β-Si₃N₄, Cr_Si, on 1 of 12 sublattice sites by DFT-r2SCAN => unit-cell parameter a 7.627 Å, cell length c 2.927 Å, average distance from the dopant site to its 4 nearest neighbors 1.838 Å, lattice volume change on a per-atom basis 1.762 %
CdCu₂SiSe₂Te₂ (C2), Bi_Si, on 1 of 5 sublattice sites by DFT-PBEsol (remark: doubtful: the moment doesn't fit the electron count, so bands are partly filled on this k-mesh) => net magnetic moment of the simulation cell (spin only) 0.717 μ_B, highest spin magnetic moment among all atomic sites 0.070 μ_B
MgScNO (P4/mmm), Y substituting for Sc, 1 in 8 by DFT-r2SCAN => substitution energy 1.06 eV
NdSF (P4/nmm) by CHGNet 0.3.0 (machine-learned potential) => cell volume per atom 18.2 Å3/atom [measured: volume 17.76 Å³/atom (diffraction)]
AgScBaS₂Se (Cmcm), (110)-oriented surface, 11.5 Å thick film by DFT-HSE06 => IP 5.05 eV
ZnPd₃La₂Ge₄ (C222), Sn_Ge (site 2 of 3), on 1 of 12 sublattice sites by DFT-r2SCAN => density of states within about 0.4 eV of the Fermi energy 0.390 states/eV per atom
BiPdGd, film with its surfaces parallel to the (110) planes, thickness: approx. 12 Å by DFT-r2SCAN => density of states within about 0.2 eV of the Fermi energy 0.140 states/eV per atom, spin polarization near E_F 41.45 %, highest spin magnetic moment among all atomic sites 7.049 μ_B
VBaO₃Cl (Pnma) by DFT-HSE06 => unit-cell parameter a 10.54 Å, cell length b 5.259 Å, cell length c 7.443 Å
MgSnGeO3 (Cm) by DFT-HSE06 => median optical transition energy E_med 6.186 eV
PdAs₂O₆ (P3̄1m), (112̄0)-oriented surface, 4.9 Å thick film by DFT-r2SCAN => surface energy γ 0.53 J m⁻²
Al₆Ni₃CoRu₂ (P3m1), neutral v_Co, pure-element reservoirs, 48-atom supercell by MACE-MPA-0 (machine-learned potential) => formation enthalpy 1.22 eV
VNiP (P-62m), Fe substituting for Ni, 1 in 9 by OFR2 (remark: doubtful: the average over energy may be far from the value at the Fermi level itself, and can even change the other way) => density of states within about 0.4 eV of the Fermi energy 0.918 states/eV per atom